Crystal & Space group & Case & Method & Remark & Result & measured \\
\hline
tetragonal Pd₅CuAs & P4/mmm & - & r²SCAN & - & G 54 GPa; Young's modulus 146 GPa & - \\
Cd15Be8NbO24 & P1 & - & r²SCAN & - & G 36 GPa; Young's modulus 98 GPa & - \\
delafossite AgAlO2 & R-3m & - & HSE & - & theoretical minimum direct band gap 4.16 eV; theoretical fundamental gap including spin–orbit effects 2.80 eV & optical gap 3.6 eV (powder, diffuse reflectance) \\
tetragonal Mo₈BrF₄₇ (1 0 0) & I4mm & - & r²SCAN+rVV10 & - & surface formation energy 0.1 J/m² & - \\
trigonal Cu₂Al₃ & P3̄m1 & - & r²SCAN & - & G 65 GPa; Young's modulus 165 GPa & - \\
spinel CuInSnS₄ (0 0 1) & Imma & - & r²SCAN+rVV10 & - & surface formation energy 0.7 J/m² & - \\
triclinic HgCd₇Al₈Sb₈Te₈ & P1 & - & HSEsol & - & average volume per atom 31 A^3/atom & - \\
orthorhombic MnFe₅Al₆ (0 0 1) & Cmmm & - & r²SCAN & - & surface formation energy 2.4 J/m² & - \\
rhombohedral Gd₃YO₆ & R3̄ & - & HSE & - & average volume per atom 16 A^3/atom & - \\
β-Sr₂CrO₄ (1 0 0) & Pna2₁ & on: cation & r²SCAN+U & with the H2O split & H₂O adsorption energy at a metal or metalloid cation site -1.45 eV; relative energy of adsorption ΔE_ad(H₂O) − ΔE_ad(NH₃) at a surface metal or metalloid ion -0.51 eV & - \\
schiavinatoite (NbBO₄) & - & - & the study of doping limits (r²SCAN, against HSE06's band edges) & - & n-type pinning energy below the CBM -0.74 eV; p-type pinning energy relative to the VBM 1.00 eV & - \\
BaMg2Sb2 & P-3m1 & - & DD-r²SCANH with spin-orbit coupling & - & theoretical electronic band gap 1.4 eV & - \\
orthorhombic Tl₂SeS (1 3 3) & Fmmm & - & r²SCAN & - & surface formation energy 0.2 J/m² & - \\
tetragonal CsLiTeO₄ & I4̄ & - & r²SCAN & - & magnetic moment 0.0 Bohr magnetons per atom & - \\
inverse trirutile Cr₂WO₆ & P4₂/mnm & - & r²SCAN & - & volumetric mass density 6.85 g/cc; ΔE vs. competing phases -14 meV per atom; crystal binding energy relative to isolated atoms 5.95 eV/atom & density 6.68 g/cm³ \\
Sn2O3 & R-3 & - & G₀W₀@r²SCAN (with r²SCAN's spin-orbit coupling added) & - & theoretical lowest direct energy gap at the G0W0 level including spin–orbit interaction 4.25 eV; theoretical direct QP gap minus fundamental QP gap (G_0W_0, SOC included) 0.25 eV & - \\